{"compound": "LiBi", "space_group": "P4/mmm", "method": "r²SCAN", "mean atomic volume [Å³/atom]": 24.0}
{"compound": "Y₄Bi₃As", "space_group": "Pm-3m", "method": "PBEsol", "mean atomic volume [Å³/atom]": 28.8}
{"compound": "NaInSe2", "space_group": "R-3m", "system": "+3.6% biaxial strain in the (0001) plane", "method": "PBEsol", "mean atomic volume [Å³/atom]": 24.8, "measured": "unstrained NaInSe2 (R-3m): volume 23.79 Å³/atom (diffraction)"}
{"compound": "rock-salt TiC", "system": "at 6 GPa", "method": "LDA", "mean atomic volume [Å³/atom]": 9.5, "measured": "TiC (Fm-3m) at ambient pressure: volume 10.13 Å³/atom (diffraction)"}
{"compound": "Pt2Si", "space_group": "I4/mmm", "system": "+3% biaxial strain in the (001) plane", "method": "PBEsol", "mean atomic volume [Å³/atom]": 15.3, "measured": "unstrained Pt2Si (I4/mmm): volume 15.49 Å³/atom (diffraction)"}
{"compound": "beta-cristobalite SiO₂", "space_group": "I-42d", "method": "non-SCC DFTB (tight binding)", "mean atomic volume [Å³/atom]": 14.1, "measured": "SiO2 (P3221): volume 12.55 Å³/atom (diffraction)"}
{"compound": "vacancy-ordered double perovskite Cs₂TeCl₆", "space_group": "Fm-3m", "method": "LDA", "mean atomic volume [Å³/atom]": 27.3, "measured": "volume 31.65 Å³/atom (diffraction)"}
{"compound": "ScAuGe", "space_group": "P63mc", "system": "-1% biaxial strain in the (0001) plane", "method": "PET-OMAD-S (machine-learned potential)", "mean atomic volume [Å³/atom]": 17.9, "measured": "unstrained ScAuGe (P63mc): volume 18.34 Å³/atom (diffraction)"}
{"compound": "KNa", "space_group": "Pm-3m", "method": "PBE", "mean atomic volume [Å³/atom]": 53.9}
{"compound": "V", "space_group": "Im-3m", "system": "+1% biaxial strain in the (001) plane", "method": "MEAM (force field)", "mean atomic volume [Å³/atom]": 14.1, "measured": "unstrained V (Im-3m): volume 13.89 Å³/atom (diffraction)"}
{"compound": "LiNbO₂", "space_group": "P6₃/mmc", "method": "PBEsol", "mean atomic volume [Å³/atom]": 9.4, "measured": "volume 9.66 Å³/atom (diffraction)"}
{"compound": "In2AlN3", "space_group": "I-4m2", "system": "+3.6% uniaxial strain along [001]", "method": "PBEsol", "mean atomic volume [Å³/atom]": 13.7}
{"compound": "rock-salt ScN", "space_group": "Fm-3m", "method": "r²SCAN", "mean atomic volume [Å³/atom]": 11.4, "measured": "volume 11.39 Å³/atom (diffraction)"}
{"compound": "Cd₂HgS₂Se", "space_group": "I-4m2", "method": "PBEsol", "mean atomic volume [Å³/atom]": 26.2}
{"compound": "NbW", "space_group": "Pm-3m", "system": "1 + 1 superlattice", "method": "LDA", "mean atomic volume [Å³/atom]": 16.3}
{"compound": "Ta₂HfC₃", "space_group": "I4/mmm", "method": "r²SCAN", "mean atomic volume [Å³/atom]": 11.5}
{"compound": "rock-salt ScP", "space_group": "Fm-3m", "method": "PBEsol", "mean atomic volume [Å³/atom]": 18.1, "measured": "volume 18.74 Å³/atom (diffraction)"}
{"compound": "LaScInN3", "space_group": "I4mm", "method": "PBEsol", "mean atomic volume [Å³/atom]": 14.2}
{"compound": "cubic ZnS", "system": "-2.4% uniaxial strain along [111]", "method": "PBEsol", "mean atomic volume [Å³/atom]": 19.0, "measured": "unstrained ZnS (F-43m): volume 19.78 Å³/atom (diffraction)"}
{"compound": "HfTaTi2N4", "space_group": "I-4m2", "method": "PET-MAD-S 1.6 (machine-learned potential)", "mean atomic volume [Å³/atom]": 10.4}
{"compound": "FeB-type LaSi", "method": "PBEsol", "mean atomic volume [Å³/atom]": 24.8, "measured": "volume 25.16 Å³/atom (diffraction)"}
{"compound": "rhombohedral Sb", "space_group": "R-3m", "system": "at 1 GPa", "method": "PBE", "mean atomic volume [Å³/atom]": 30.9, "measured": "Sb (R-3m) at ambient pressure: volume 29.99 Å³/atom (78 K, diffraction)"}
{"compound": "VWGe4", "space_group": "P4/mmm", "method": "MACE-MPA-0 (machine-learned potential)", "mean atomic volume [Å³/atom]": 15.2}
{"compound": "tetragonal CsO₂", "space_group": "I4/mmm", "method": "r²SCAN", "mean atomic volume [Å³/atom]": 23.1, "measured": "volume 24.55 Å³/atom (diffraction)"}